Compound  Symmetry  System  Functional  Remark  Result  lab value
RuWO5  Pmma  neutral Ru-on-W antisite, 28-atom cell, from the pure elements  DFT (PBEsol)  -  formation energy 5.31 eV  -
TaPt6Ga  P4/mmm  Ta-site Hf, substitution level 1/4  HSE06 hybrid DFT  -  density of states within about 0.4 eV of the Fermi level 0.243 states/eV per atom  -
CsBr3  R-3m  (11-20) surface, film thickness 6.4 Å  r²SCAN+D3(BJ)-ATM+SOC  -  electron affinity 4.37 eV  -
Cd2Zn3S3Se2  Imm2  (100) surface, 4.0 Å film  DFT (PBEsol)  -  surface energy 0.35 J/m²  -
Ni2Se3  R-3c  -  HSE06 hybrid DFT  doubtful: it includes the strain energy of another functional's geometry  formation energy -0.26 eV per atom  -
AgInSe2  R-3m  Ag-site Al, substitution level 1/7  r2SCAN meta-GGA  -  lattice constant a 3.986 Å; lattice constant c 19.55 Å; mean distance from the doped site to its 6 nearest neighbours 2.674 Å; change in volume per atom -0.627 %  -
Ti3Pt2NiGe3  P3m1  -  SOGGA  -  hole mass (harmonic mean over directions) 0.821 m_e  -
YBiO3  C2/c  Bi-site As, substitution level 1/8  DFT (PBEsol)  -  theoretical widest gap near the Fermi level 3.021 eV; theoretical gap between filled and empty levels 3.021 eV  YBiO3 (defective fluorite-type cubic, Fm-3m): smallest direct gap 3.6 eV (film, spectroscopic ellipsometry and optical transmission)
Cd4SeTe3  Cm  -  TPSSh  -  theoretical band gap 1.18 eV  -
NaRuBi2O6  P2_1/c  (001) surface, film thickness 8.0 Å  HSE06 hybrid DFT  not the ground state  ionization energy 5.26 eV  -
HfPtNiIn  -  (110) film, about 9 Å thick  HSE06 hybrid DFT  -  work function 4.19 eV  -
Sc5Ru4In  P4/mmm  (101) surface, film thickness 9.4 Å  optB88-vdW  doubtful: it includes the strain energy of another functional's geometry  surface energy 2.11 J/m²  -
Fr2RbLuF6  Fm-3m  -  PET-MAD-S 1.6 (machine-learned potential)  -  lowest optical phonon at the zone centre (negative if imaginary) 33.77 cm⁻¹  -
Nb7Mo  I4/mmm  -  r2SCAN meta-GGA  -  lattice constant a 4.630 Å; lattice constant c 13.16 Å  -
Y3Au2Zn  P4/mmm  (110) surface, film thickness 12.6 Å  r²SCAN+SOC  -  surface energy 1.10 J/m²  -
MnPd4  I4/m  (110) surface, 8.6 Å film  r2SCAN meta-GGA  not the ground state  surface energy 1.87 J/m²  -
Sn5HgSe6  C2/m  (010) surface, film thickness 12.5 Å  r2SCAN meta-GGA  -  electron affinity 3.94 eV  -
BaPdRhGe2  I-4m2  neutral H interstitial, 25-atom cell  r2SCAN meta-GGA  -  largest shift of a host atom 0.123 Å  -
Ca2FeN2  C2/m  (001) surface, film thickness 16.9 Å  HSE06 hybrid DFT  not the ground state; doubtful  electron affinity 1.28 eV  -
BaAg5Zn2  Immm  (010) surface, film thickness 11.4 Å  HSE06 hybrid DFT  -  theoretical band gap 0.00 eV  -
SrHOI  C2/m  neutral O-site vacancy, 32-atom cell, μ_i = μ_i(pure element)  N12  doubtful: it includes the strain energy of another functional's geometry  formation energy 4.38 eV  -
GaS2  P-1  sheet, 3 layers  HISS  -  electron affinity 3.46 eV  -
Ca6O5F  C2/m  (010) surface, 10.1 Å film  HSE06 hybrid DFT  -  density of states within about 0.2 eV of the Fermi level 0.155 states/eV per atom  -
In5AlP3As3  P1  P-site Sb (site 3 of 3), substitution level 1/6  PBEsol+D3(BJ)  doubtful: it includes the strain energy of another functional's geometry  substitution energy 0.77 eV  -
NbMo5Pt2  P-4m2  Pt-site Zn, substitution level 1/8  r²SCAN+SOC  -  density of states within about 0.4 eV of the Fermi level 0.941 states/eV per atom  -
Hf2TaS4Se2  P3m1  Y substituting for Ta, 1 in 4  OFR2  doubtful: it includes the strain energy of another functional's geometry  substitution energy -2.56 eV  -
FeRu4CoAl6  Amm2  -  HSE06 hybrid DFT  not the ground state; doubtful: it includes the strain energy of another functional's geometry  formation energy -0.74 eV per atom  -
Ba2LaNbO6  C2/m  Ba-site Lu, substitution level 1/6  AM05  doubtful: it includes the strain energy of another functional's geometry  substitution energy 0.76 eV  -
Ge9S9AsSe8  -  sheet, middle pair  HSE06 hybrid DFT  -  density of states within about 0.4 eV of the Fermi level 0.086 states/eV per atom  -
GaGe2Bi  I-42d  (110) surface, film thickness 4.2 Å  r²SCAN+SOC  -  work function 4.34 eV  -
AuAg6Zn2  C2/m  (001) surface, film thickness 9.5 Å  HSE06 hybrid DFT  doubtful: it includes the strain energy of another functional's geometry  surface energy 0.87 J/m²  -
LaAuGaAl2  Imm2  (100) surface, film thickness 6.5 Å  DFT-LDA  doubtful  density of states within about 0.2 eV of the Fermi level 0.534 states/eV per atom  -